First-principles data

Ba₄Cl₄Si(010) surface in C2/m, #12, 9.3 Å film | HSE06 | calculated band gap 0.8 eV
PtTi₄Zn, thin film exposing the (101) face, about 9 Å thick, with Hf for the outermost Ti | r²SCAN | density of states within about 0.2 eV of the Fermi level 0.869 states/eV per atom
ordered Hf₀.₇₅Ti₀.₂₅Bi in Pmmn, #59, 2D sheet, 1 layer | HSE06+D3(BJ) | work function 4.5 eV
AlCuPt₂ in P4/mmm, #123 | PBEsol | density of states within about 0.4 eV of the Fermi level 0.214 states/eV per atom
Ga₆RhSr₂(101̄0) surface in P3̄m1, #164, 15.6 Å film | PET-MAD-S 1.6 (machine-learned potential) | surface energy 0.6 J/m²
Ni3Au2CuSn2 in Pm, neutral Cu-on-Ni antisite (site 3 of 3), 32-atom cell, from the pure elements | optB88-vdW (remark: doubtful: it includes the strain energy of another functional's geometry) | formation energy 0.2 eV
Ga₅Rh₂ in P1̄, #2, neutral gallium vacancy defect (12-fold site), 28-atom cell | PBEsol | density of states within about 0.4 eV of the Fermi level 0.257 states/eV per atom
SrIrCuZn in R3m, (11-20) surface, 6.4 Å film | optB88-vdW | work function 3.8 eV
As₄Ca₃Cu₂Mn₂ in P3̄m1, #164, neutral arsenic vacancy defect (4-fold site), 33-atom cell | LDA | density of states within about 0.4 eV of the Fermi level 0.357 states/eV per atom | spin polarisation near the Fermi level 0.26 % | net spin moment of the cell 0.244 μB | largest spin moment on one atom 4.327 μB
Al₆Rh₅Ru in Immm, #71 | PET-OMat-S (machine-learned potential) | formation energy -1.0 eV per atom
Ga4N3As in Cm, (010) surface, 8.4 Å film | r²SCAN | mean distance to the nearest neighbour 1.970 Å | distance between the film's outermost nuclei 8.257 Å | shortest distance between two atoms 1.842 Å
HfIrMoZr(110) surface in F4̄3m, #216, 11.5 Å film | r²SCAN | mean distance to the nearest neighbour 2.780 Å | distance between the film's outermost nuclei 9.308 Å | shortest distance between two atoms 2.701 Å
CuMgY in P6̄2m, #189, lutetium on the yttrium site, 11.1% Lu | PBEsol | density of states within about 0.4 eV of the Fermi level 0.842 states/eV per atom
Mg₂Ni₂Sc₃, thin film exposing the (110) face, about 11 Å thick (on the ordered crystal's own axes), with In for the outermost Mg | LDA | density of states within about 0.2 eV of the Fermi level 1.012 states/eV per atom | largest spin moment on one atom 0.000 μB
Ba₃In₂O₅Se in P4/mmm, #123, phosphorus on the selenium site, 1 in 4 | r²SCAN (remark: doubtful) | largest spin moment on one atom 0.741 μB
MoS₂Se₂Ta in Pmc2₁, #26, 2D sheet, 1 layer | optB88-vdW (remark: doubtful: it includes the strain energy of another functional's geometry) | formation energy -0.9 eV per atom
LaCoBC in P4/nmm, (001) surface, 7.7 Å film | HISS (remark: doubtful: the cells may be in different spin or electronic states, so their differences needn't come from the stated change) | net magnetic moment 0.2 μB per atom
ScZn₈Zr₃ in P3m1, #156 | SG4 | density of states within about 0.4 eV of the Fermi level 0.944 states/eV per atom
alpha-ClNZr | LDA (remark: doubtful) | hole mass (harmonic mean over directions) 0.663 m_e
chalcopyrite AgAlSe2 in I-42d, Li substituting for Ag, 1 in 8 | HSE06 | calculated widest gap near the Fermi level 2.493 eV | calculated gap between filled and empty levels 2.493 eV [lab value: undoped AgAlSe2 (I-42d): band gap = 2.7 eV (powder, diffuse reflectance)]
Cl₃KMn in P2₁/m, #11, neutral fluorine interstitial, 30-atom cell, from the pure elements | r²SCAN (remark: not the ground state) | formation energy -2.5 eV
PPt₃Y in I4mm, #107 | r²SCAN | density of states within about 0.4 eV of the Fermi level 0.388 states/eV per atom
Cd₆MgSe₆Te in R3m, #160, neutral cadmium vacancy defect (site 5 of 6), 42-atom cell, from the pure elements | PBEsol | formation energy 3.4 eV
Zr3In2Al in P4/mmm, Zn substituting for Al, 1 in 4 | PBEsol | density of states within about 0.4 eV of the Fermi level 0.696 states/eV per atom
Cl₆ReTl₂ in Fm3̄m, #225, oxygen on the chlorine site, 1 in 24 | DD-r²SCANH (remark: not the ground state; doubtful) | calculated widest gap near the Fermi level 2.705 eV | calculated gap between filled and empty levels 2.705 eV | net spin moment of the cell 4.986 μB | largest spin moment on one atom 2.674 μB
CuMo₉NiPt in P4mm, #99, tungsten on the molybdenum site (next to 8 Mo and 4 Ni), 1 in 36 | r²SCAN | density of states within about 0.4 eV of the Fermi level 0.730 states/eV per atom
CaPd₂Sn(101̄0) surface in P6₃/mmc, #194, 7.9 Å film | SevenNet-0 (machine-learned potential) | surface energy 1.0 J/m²
AlIn₃N₆Sc₂ in Pmm2, #25, carbon on the nitrogen site (site 4 of 6), 1 in 12 | PBEsol | calculated widest gap near the Fermi level 0.613 eV | calculated gap between filled and empty levels 0.000 eV
O₄TiW(001) surface in P2₁, #4, 10.1 Å film | PBEsol+DMFT | largest lasting moment of a d shell in the paramagnet 0.000 μB | largest instantaneous moment of a d shell 1.233 μB
Ca₂Ga₆Zn(110) surface in C2/m, #12, 5.0 Å film | HSE06 | calculated band gap 0.0 eV
AgF₅Mg₂ in Cmcm, #63, oxygen on the fluorine site (site 3 of 3), 1 in 30 | LDA | net spin moment of the cell 1 μB | largest spin moment on one atom 0.360 μB
Ga₆ScY₂(101̄0) surface in P6/mmm, #191, 19.0 Å film | HISS | calculated band gap 0.0 eV